Compound	Space group	Case	Theory	Remark	Result	expt.
ordered Hf0.125Ti0.875N	#10	-	DFT-PBEsol	-	cell length a 5.205 angstrom; cell length b 3.004 angstrom; cell length c 9.959 angstrom; density 6.773 g cm⁻³; average nearest-neighbor distance 2.103 angstrom; lattice parameter β (conventional cell) 99.93 degrees	-
magnesium peroxide	#166	-	MACE-MPA-0 (machine-learned potential)	-	V/N 10 Å³ per atom	-
potassium peroxide	#189	-	HSE06@PBE	-	calculated bandgap 4.2 eV	-
PbCaTi2O6	#123	-	DFT-PBEsol	-	V/N 12 Å³ per atom	-
ordered Si0.5Ge0.5	#194	-	DFT-PBEsol	-	bulk elastic modulus 85 GPa	-
germanium disulfide	#137	-4.5% biaxial strain in the (001) plane	DFT (LDA)	-	ΔE vs. the undeformed cell 39.45 meV atom⁻¹; average in-plane stress (tensile positive) -7.238 GPa	-
cadmium metasilicate	#44	-	DFT (r2SCAN)	-	directionally averaged hole effective mass (harmonic mean) 0.873 m_e	-
Ru2CoPdSi8	R-3m	-	SevenNet-0 (machine-learned potential)	-	heat of formation -0.4 eV/atom	-
PdPt5Ge3	#38	at 12 GPa	DFT-PBEsol	-	electronic DOS in a window of about ±0.2 eV centered on the Fermi energy 0.213 states/eV per atom	-
TaSSe	#164	P-3m1 order with 25% unlike pairs	RPBE	doubtful	electronic DOS in a window of about ±0.4 eV centered on the Fermi energy 0.632 states/eV per atom	-
AlBN2	#12	-	rVV10	-	V/N 11 Å³ per atom	-
Fe6CoPt	#123	-3.6% uniaxial strain along [110]	DFT-PBE	-	electronic DOS in a window of about ±0.2 eV centered on the Fermi energy 0.638 states/eV per atom; spin polarization around the Fermi energy -46.54 %; highest spin magnetic moment among all atomic sites 2.732 μB; ΔE vs. the undeformed cell 7.606 meV atom⁻¹; uniaxial normal stress (compression negative) -5.518 GPa	-
tetragonal barium titanate	#99	+2.4% biaxial strain in the (110) plane	DFT-PBE	-	V/N 14 Å³ per atom	unstrained BaTiO3 (P4mm): volume 12.85 Å³/atom (diffraction)
gallium phosphide	#166	-	HSE06@PBE	-	calculated bandgap 1.4 eV	GaP (phase not stated): band gap 2.32 eV (77 K, indirect)
NaEuZn2	#123	at 2 GPa	DFT-PBE	-	cell length a 3.596 angstrom; cell length c 7.159 angstrom; density 5.484 g cm⁻³; average nearest-neighbor distance 3.093 angstrom; shortest bond length from Zn to its first coordination sphere 3.075 angstrom; longest Zn–X distance (X = first-shell neighbor) 3.144 angstrom	-
KCu2NbSe4	#40	-	DFT-PBE	-	longest Nb–X distance (X = first-shell neighbor) 2.473 angstrom	-
CdSn3O4	#99	-	DFT (LDA)	-	calculated bandgap 0.7 eV	-
ordered NiGe0.5Si0.5	#31	-	PET-OMat-S (machine-learned potential)	-	heat of formation -0.4 eV/atom	-
chromium thiophosphate	#12	-2.25% biaxial strain in the (001) plane, other dimensions held	rev-vdW-DF2	-	directionally averaged hole effective mass (harmonic mean) 1.069 m_e; highest spin magnetic moment among all atomic sites 2.738 μB; ΔE vs. the undeformed cell 9.491 meV atom⁻¹; average in-plane stress (tensile positive) -3.398 GPa	CrPS4 (C2/m): ordered moment 2.8 μB (for Cr, give or take 0.1, at 3 K, by neutron diffraction, on a powder)
FePt2Cu	Pmmm	+2% uniaxial strain along [010]	DFT-PBE	-	electronic DOS in a window of about ±0.4 eV centered on the Fermi energy 0.675 states/eV per atom; highest spin magnetic moment among all atomic sites 3.176 μB	-
Co4NiSi10	C2/m	-	DFT (LDA)	-	electronic DOS in a window of about ±0.4 eV centered on the Fermi energy 0.290 states/eV per atom	-
CdHgSTe	P2	-	PET-OMat-S (machine-learned potential)	-	heat of formation -0.3 eV/atom	-
SrPbZr2O6	#121	-3% biaxial strain in the (001) plane	MACE-MPA-0 (machine-learned potential)	-	ΔE vs. the undeformed cell 21.90 meV atom⁻¹; average in-plane stress (tensile positive) -8.275 GPa	-
1T-tin diselenide	-	+2.4% biaxial strain in the (0001) plane	PBE0	doubtful: the step to a band edge, which was taken from another method's bands, may not hold here	calculated bandgap 1.3 eV	unstrained SnSe2 (P-3m1): band gap 1.0 eV